First-principles data

TiSi15Se16S16 (No. 1)
functional: vdW-DF3-opt2
volume: 24.6 Å³/atom

GeSiO4 (No. 152)
functional: r2SCAN meta-GGA
volume: 13.0 Å³/atom

ZrTmGe4 (No. 38)
functional: r2SCAN meta-GGA
volume: 19.3 Å³/atom

Co5Fe3Sc4 (No. 187)
functional: r2SCAN meta-GGA
volume: 14.2 Å³/atom

Sr3La4Ge13 (Cmcm)
functional: r2SCAN meta-GGA
volume: 25.0 Å³/atom

Cs2InRhTe2Se2 (P-3m1)
functional: r²SCAN+rVV10
volume: 30.3 Å³/atom

Au2TmCa (No. 225)
functional: r2SCAN meta-GGA
volume: 22.3 Å³/atom

In4Sb3P (No. 25)
functional: r²SCAN+rVV10
volume: 32.1 Å³/atom

Ga2Cu3Ni6Si (No. 164)
functional: r2SCAN meta-GGA
volume: 11.1 Å³/atom

Ti6Sc2KC8 (No. 65)
functional: r2SCAN meta-GGA
volume: 14.1 Å³/atom

AgTa4Se2 (No. 115)
functional: r²SCAN+rVV10
volume: 19.4 Å³/atom

BaAlC (R-3m)
functional: r²SCAN+rVV10
volume: 27.4 Å³/atom

Mn4Rh3Te4 (Pmm2)
functional: r2SCAN meta-GGA
volume: 21.4 Å³/atom

Co3W2Ge (No. 194)
functional: GGA-PBEsol
volume: 12.1 Å³/atom

Zr3La2Na (No. 164)
functional: r2SCAN meta-GGA
volume: 28.7 Å³/atom

Fe2VO8As (No. 38)
functional: r²SCAN+U
volume: 11.8 Å³/atom

AsON (Pmn21)
functional: r²SCAN+rVV10
volume: 10.3 Å³/atom

SnZnLiSbO6 (No. 34)
functional: r²SCAN+rVV10
volume: 11.2 Å³/atom

Na5TlC12(BH4)2 (No. 11)
functional: r²SCAN+rVV10
volume: 11.4 Å³/atom

Ga2SrTe4 (No. 97)
functional: r²SCAN+rVV10
volume: 32.5 Å³/atom
experimental value: Ga2SrTe4 (Cccm): volume = 32.54 Å³/atom (diffraction)

GaAlAs2 (Pna21)
functional: HSE06 hybrid DFT
volume: 22.9 Å³/atom

Al6Zn16Ag7Tl3Te32 (No. 8), without spin polarization
functional: HSEsol
volume: 29.6 Å³/atom

LiZn8Be6AlS16 (P1)
functional: r²SCAN+rVV10
volume: 17.3 Å³/atom

Mo3Sb (P4/nmm)
functional: r2SCAN meta-GGA
volume: 18.5 Å³/atom

TiAg2Tl2Te4 (No. 132)
functional: r2SCAN meta-GGA
volume: 32.8 Å³/atom

Sn7Cs24As2Te23 (No. 1)
functional: HSEsol
volume: 45.4 Å³/atom

Hf6BaKN9 (No. 149)
functional: r2SCAN meta-GGA
volume: 14.7 Å³/atom

Os8CsSi6As2 (No. 123)
functional: r2SCAN meta-GGA
volume: 16.3 Å³/atom

copper(I) hexafluoroarsenate (No. 148)
functional: r2SCAN meta-GGA
volume: 12.9 Å³/atom

Nb16N17 (No. 119)
functional: r2SCAN meta-GGA
volume: 10.8 Å³/atom

zinc orthoborate (No. 58)
functional: r2SCAN meta-GGA
volume: 9.5 Å³/atom
experimental value: Zn3(BO3)2 (Cc): volume = 11.16 Å³/atom (diffraction)

Co2Ag2Te5Se (No. 59)
functional: r2SCAN meta-GGA
volume: 24.3 Å³/atom